| Compound | Space group | System | Theory | Remark | Magnetic moment [μ_B/atom] | measured |
|---|---|---|---|---|---|---|
| rutile molybdenum(IV) oxide | P4_2/mnm | (100) surface, 7.0 Å slab | PBE | doubtful: the run may have ended in a false, metastable or unconverged electronic or spin state | 0.30 | - |
| EuCd2As2 | P-3m1 | - | r2SCAN | - | 1.40 | saturation moment per atom = 1.42 μB (trigonal layered, in a saturating field, 2 K, SQUID magnetisation) |
| RuFe2Ni | P4/mmm | (110) surface, 8.4 Å slab | r2SCAN | doubtful: the cells may differ in a second way, such as a distortion that only some of them made, so their differences needn't come from the stated change | 1.78 | - |
| CdCl2-type CoCl2 | R-3m | sheet, 2 layers | rev-vdW-DF2 | - | 1.00 | - |
| Fe5Pt3Ni4 | Pm | - | r2SCAN | - | 1.58 | - |
| bcc Fe | Im-3m | (111) surface, 5.6 Å film | RPBE | - | 2.40 | - |
| TaFe | Pm-3m | - | r2SCAN | - | 0.50 | - |
| CoTa2O6 | P42/mnm | (001) surface, 4.5 Å film | r2SCAN | - | 0.33 | - |
| NaCrSe2 | R-3m | - | PBEsol0 | - | 0.75 | saturation moment per atom = 0.75 μB (single crystal, in a saturating field, 2 K, SQUID magnetometry) |
| pyrochlore neodymium zirconium oxide | - | - | PBEsol | - | 0.55 | - |
| D03 trimanganese silicide | - | - | LDA (VWN) | - | 0.00 | - |
| marcasite chromium diantimonide | - | (010) surface, 6.9 Å slab | PBE | not the ground state | 1.15 | - |
| HfZr2VSe8 | C2/m | isolated sheet, 2 monolayers | LDA | - | 0.09 | - |
| LiFe6Si4 | R-3m | - | PBEsol | - | 0.81 | - |
| Zr2Ag | - | (001) thin film, thickness ~12 Å, Ti replacing the outermost Zr atoms | optB86b-vdW | - | 0.61 | - |
| inverse Heusler Fe2NiSi | - | (110) surface, 7.9 Å slab | PBEsol | - | 1.17 | - |
| MnCoPtNi | - | (110) thin film, approximately 8 Å thick, indexed in the ordered unit cell, with Fe on the outermost Mn sites | PBEsol | - | 1.48 | - |
| NiAs-type ferrous telluride | - | (10-10) surface, 7.1 Å slab | PBE | - | 1.08 | - |
| Mn3Sn | P6_3/mmc | (0001) surface, 6.4 Å slab | vdW-DF-C09 | - | 1.41 | - |
| RhCo | R-3m | (10-10) surface, 5.3 Å slab | PBE | - | 1.38 | - |
| FeCo3 | Pm-3m | (111) surface, 6.0 Å slab | r2SCAN | - | 2.09 | - |
| TaCo3 | R-3m | (0001) surface, 4.1 Å slab | r2SCAN | - | 0.69 | - |
| Li2CrO3 | Cc | - | LDA | - | 0.33 | - |
| CuFe | R-3m | (11-20) surface, 8.7 Å slab | PBE | - | 1.35 | - |